Task: estimate the r2SCAN result for In2Ga3As5 in C2.
Answer: mean electron effective mass 0.03 m_e

Task: estimate the LDA result for a 2D form of Sb2Se3 in Pnma (1L).
Answer: ionization energy 5.5 eV
Measurements on Sb2Se3 (orthorhombic, Pbnm setting, Pnma) find an ionisation energy of 5.13 eV ((100) face, XPS valence band edge and secondary electron cut-off).

Task: estimate the MACE-MPA-0 (machine-learned potential) result for the (11-20) surface plane of MgZnO2 in R-3m (6.1 Å slab).
Answer: surface energy 1.7 J/m2

Q: What does PET-OMat-S (machine-learned potential) give for the point defect Ge_Ga in Ga2AlAs3 in Imm2 (1-in-10 replacement)?
A: The substitution energy is 1.0 eV.

Q: What does PBEsol+D3 give for the neutral point defect Vac_Ge in SiGeO4 in Cmmm (24-atom host supercell, chemical potentials taken from the elemental phases) (remark: doubtful: it includes the strain energy of another functional's geometry)?
A: The formation energy is 10.4 eV.

Task: estimate the PBEsol result for YTi2AlN4 in P-42m.
Answer: volume 13 Å³/atom

Task: estimate the PBE result for the (100) surface plane of WMo in Cmmm (11.0 Å slab) (remark: doubtful: it includes the strain energy of another functional's geometry).
Answer: surface energy 3.6 J/m2

Task: estimate the PBE+D3 result for the (0001) surface plane of corundum-type In2O3 (4.9 Å slab).
Answer: electron affinity 4.5 eV
In experiments on In2O3 (Ia-3), the electron affinity is 4.45 eV.

Task: estimate the PBE result for the (111) surface plane of Co3Mn in Pm-3m (3.9 Å slab) (remark: doubtful).
Answer: density of states within about 0.2 eV of the Fermi level 2.162 states/eV per atom

Task: estimate the LDA result for the (11-20) surface of wurtzite InSb in P63mc (6.9 Å film).
Answer: electron affinity 4.4 eV
In the lab, InSb (F-43m) shows an electron affinity of 4.59 eV.

Q: What does optB88-vdW give for the neutral point defect Vac_Ru (site 1 of 3) in Ru3Ir5 in Amm2 (32-site supercell)?
A: The density of states within about 0.4 eV of the Fermi level is 0.991 states/eV per atom.

Task: estimate the MACE-MPA-0 (machine-learned potential) result for AlGa3Sb4 in P3m1.
Answer: formation energy -0.2 eV/atom